DFT results

With DFT (r2SCAN), we obtain for N2 Nb1 O2 Ta1 in C2/m a magnetic moment per atom of 0.0 Bohr magnetons per atom. Calculations on monoclinic BiScO₃ with DFT (r2SCAN) yield a shear modulus of 62 GPa and a modulus of elasticity of 153 GPa. With a hydrogen-like model (on r²SCAN's band mass), we obtain for K at an interstitial site (Kᵢ) in delafossite CuAlO₂ in R3̄m (remark: a hydrogen-like estimate) a donor ionization energy of 0.12 eV and a distance of the deepest charge transition level from the closer band edge of 0.12 eV. Calculations on Ge4 S1 Se3 in Pmn2₁ with hybrid DFT (HSE06) yield a calculated bandgap energy of 1.1 eV. In experiments on GeS0.25Se0.75 (alloy, Pnma), the band gap is 1.27 eV (nanostructure, diffuse reflectance).